{"formula": "monoclinic ordered WAl0.5Ga0.5S4", "sg": "#8", "xc": "rev-vdW-DF2", "atomic volume [Å^3/atom]": 18.7}
{"formula": "trigonal AuAl3P4", "sg": "#156", "xc": "SG4", "atomic volume [Å^3/atom]": 20.3}
{"formula": "BeCdO2", "sg": "I-42d", "case": "at 3 GPa", "xc": "mBEEF", "atomic volume [Å^3/atom]": 10.3}
{"formula": "tetragonal Nb2S", "sg": "#129", "xc": "rev-vdW-DF2", "atomic volume [Å^3/atom]": 17.3}
{"formula": "trigonal ordered In0.75Al0.25P0.5As0.5", "sg": "#156", "case": "under uniaxial strain of -4.5% in the [1-100] direction", "xc": "r²SCAN", "atomic volume [Å^3/atom]": 25.1}
{"formula": "rhombohedral Be3ZnS2Se2", "sg": "#160", "xc": "TM", "atomic volume [Å^3/atom]": 16.8}
{"formula": "Sr7CaN4", "sg": "R3m", "xc": "PET-MAD-S 1.6 (machine-learned potential)", "atomic volume [Å^3/atom]": 28.6}
{"formula": "tetragonal Cu4As", "sg": "#87", "case": "under uniaxial strain of +2.4% in the [110] direction", "xc": "GGA-PBEsol", "atomic volume [Å^3/atom]": 12.4}
{"formula": "tetragonal ordered InP0.2As0.8", "sg": "#119", "xc": "MS1", "atomic volume [Å^3/atom]": 28.2}
{"formula": "SiC", "sg": "P42/mnm", "xc": "Tersoff (force field)", "atomic volume [Å^3/atom]": 10.5, "experiment": "SiC (R3m): volume 10.33 Å³/atom (diffraction)"}
{"formula": "chalcopyrite silver gallium telluride", "case": "(110) biaxial strain, ε = -1.5%", "xc": "HSE", "atomic volume [Å^3/atom]": 30.4, "experiment": "unstrained AgGaTe2 (I-42d): volume 29.51 Å³/atom (diffraction)"}
{"formula": "rhombohedral Ti2NP", "sg": "#160", "xc": "MACE-MPA-0 (machine-learned potential)", "atomic volume [Å^3/atom]": 12.1}